DFT results

crystal & symmetry & system & method & volume [Å³ per atom] & observed \\
\hline
C$_{2}$N$_{2}$Se$_{3}$ & #62 & pressure: 1 GPa & rVV10 & 19.9 & C2N2Se3 (Pnma) at ambient pressure: volume = 21.32 Å³/atom (125 K, diffraction) \\